| compound | symmetry | system | functional | remark | result | measured |
|---|---|---|---|---|---|---|
| Fe₂CoNi₂ | #166 | (0001)-plane biaxial strain: -1.5% | PBEsol | - | εzz (z normal to the (0001) plane) 0.738 % | - |
| GST124 | - | two-dimensional (2D) nanosheet | PBE0@PBE | - | theoretical band-gap energy 1.20 eV | - |
| alpha-CsCl | Pm-3m | - | r2SCAN | - | V/N 35.5 A^3/atom | volume = 34.84 Å³/atom (diffraction) |
| Al₃AsSb₂ | #156 | biaxially strained by -3% in the (101̄0) plane, cell otherwise fixed | PBEsol | - | mean nearest-neighbour distance 2.512 Å; shortest Sb–neighbor distance in the first coordination shell 2.580 Å; maximum distance from Sb to its first-shell neighbors 2.604 Å | - |
| ordered Ga₁.₅Al₀.₅O₃ | #8 | (010)-plane biaxial strain: -0.75% | PBEsol | - | theoretical smallest direct gap 2.877 eV | Ga1.5Al0.5O3 (alloy, monoclinic beta, C2/m): band gap = 5.15 eV (film, XPS energy loss onset) |
| Ga₂AlAsSb₂ | #119 | - | PBEsol | doubtful: the k-mesh, or the interpolation on it, may be too coarse | DOS within ~0.2 eV of EF 0.367 states/eV per atom | - |
| AuCuSnBi | #25 | - | r²SCAN+D3(BJ) | - | DOS within ~0.2 eV of EF 0.393 states/eV per atom | - |
| SbAlAs₂ | #156 | - | r2SCAN | - | V/N 26.7 A^3/atom | - |